Calculated properties

| formula | symmetry | system | theory | remark | result | experimental value |
|---|---|---|---|---|---|---|
| titanium ditelluride | No. 186 | +4.5% biaxial strain in the (0001) plane, other dimensions held | v2-sregTM | - | density of states within about 0.2 eV of the Fermi level 0.518 states/eV per atom | - |
| Ba3SiO5 | P-43m | - | PBEsol | - | electron effective mass 0.41 m_e | - |
| Ba2ScBiO6 | No. 225 | - | r2SCAN | - | lattice constant a 8.383 Å; density 7.042 g/cm³; mean distance to the nearest neighbour 2.269 Å | - |
| copper(II) selenite | No. 2 | at 4 GPa | rVV10 | not the ground state | largest spin moment on one atom 0.601 μB | CuSeO3 (monoclinic, P21/c) at ambient pressure: ordered moment 0.46 μB (for Cu, 1.5 K, neutron diffraction) |
| PbCdSn2Se4 | No. 12 | -1.5% biaxial strain in the (010) plane | r2SCAN+rVV10 | - | calculated band gap 0.44 eV | - |
| Ti2WNi | P4/mmm | - | EAM (force field) | - | bulk modulus 163 GPa | - |
| GaB2As2Sb | No. 44 | - | PET-OMAD-S (machine-learned potential) | - | shear modulus (Hill average) 55.37 GPa; Young's modulus (Hill average) 139.1 GPa; Poisson's ratio (Hill average) 0.256; Vickers hardness (empirical estimate) 8.361 GPa; longitudinal speed of sound in a polycrystal 5.426 km/s; transverse speed of sound in a polycrystal 3.107 km/s | - |
| WPt8 | No. 139 | - | PET-OMat-S (machine-learned potential) | - | volume 15.6 Å³/atom | - |
| caesium dichloroiodide | No. 194 | - | r2SCANh+SOC | - | volume 53.4 Å³/atom | CsICl2 (R-3m): volume 35.27 Å³/atom (diffraction) |
| Mo2AuC | No. 160 | - | optPBE-vdW | - | volume 14.2 Å³/atom | - |
| Ca8Zn3Ag | No. 89 | - | PET-OMat-S (machine-learned potential) | - | volume 31.1 Å³/atom | - |
| ZrNbAl4 | No. 216 | -0.5% biaxial strain in the (001) plane | MS0 | - | volume 16.5 Å³/atom | - |
| RaSr2Se3 | No. 164 | - | PET-MAD-S 1.6 (machine-learned potential) | - | shear modulus (Hill average) 25.45 GPa; Young's modulus (Hill average) 62.97 GPa; elastic constant C11 71.23 GPa; elastic constant C12 22.05 GPa; elastic constant C13 26.14 GPa; elastic constant C33 68.03 GPa | - |
| CdHgZn2S4 | No. 38 | - | PET-OMat-S (machine-learned potential) | - | bulk modulus 59 GPa | - |
| half-Heusler ZrRuTe | - | - | PBEsol | doubtful | mean electronic relative permittivity 17.21; long-wavelength refractive index (mean over directions) 4.148 | - |
| PbPdPt2O6 | Cmmm | - | PBEsol | without LO-TO splitting | highest zone-center phonon 628 cm-1 | - |
| MgSc2Ti | No. 123 | - | PBEsol | - | lowest optical phonon at the zone centre (negative if imaginary) 148.1 cm⁻¹ | - |
| Sc4Zn3Ga | No. 166 | - | r2SCAN | - | volume 18.5 Å³/atom | - |
| inverse Heusler Co2NiGa | - | - | r2SCAN | without LO-TO splitting | highest zone-center phonon 248 cm-1 | - |
| VNO | No. 14 | - | LDA | - | electron effective mass 1.10 m_e | - |
| ZrMo5Ge2 | No. 115 | - | MACE-MPA-0 (machine-learned potential) | without LO-TO splitting | highest zone-center phonon 266 cm-1 | - |
| CdZnS2 | R3m | - | MS1 | - | volume 22.7 Å³/atom | - |
| BeZn2CdTe4 | No. 111 | - | r2SCAN | - | electron effective mass 0.16 m_e | - |
| TiZr2Al | No. 139 | - | PET-MAD-S 1.6 (machine-learned potential) | - | bulk modulus 93 GPa | - |
| ordered PbS0.25Te0.75 | No. 12 | -0.75% uniaxial strain along [010] | MACE-MPA-0 (machine-learned potential) | - | volume 33.2 Å³/atom | - |
| ordered TiSb0.5P0.5 | No. 194 | - | PET-OMAD-S (machine-learned potential) | - | formation energy -1.00 eV/atom | - |
| ordered Mg0.5Zn0.5Rh | No. 225 | - | vdW-DF-C09 | - | density of states within about 0.2 eV of the Fermi level 0.739 states/eV per atom; mean Fermi velocity 4.991 10⁵ m/s | - |
| NiGa2Se4 | No. 111 | - | PET-OMat-S (machine-learned potential) | - | elastic constant C44 18.34 GPa; Poisson's ratio (Hill average) 0.318; longitudinal speed of sound in a polycrystal 3.448 km/s; transverse speed of sound in a polycrystal 1.783 km/s; elastic Debye temperature 206.2 K | - |
| K3BrCl2F6 | No. 12 | - | PET-MAD-S 1.6 (machine-learned potential) | - | formation energy -1.87 eV/atom | - |
| K2MgGeSe2S2 | No. 5 | - | HSE06 | - | calculated band gap 3.49 eV | - |
| LuInSe2 | No. 160 | - | r2SCAN | - | lattice constant a 4.031 Å; lattice constant c 23.53 Å; density 6.738 g/cm³; mean distance to the nearest neighbour 2.925 Å | - |
| LaInAlGe2 | No. 156 | - | r2SCAN | - | lowest optical phonon at the zone centre (negative if imaginary) 79.56 cm⁻¹ | - |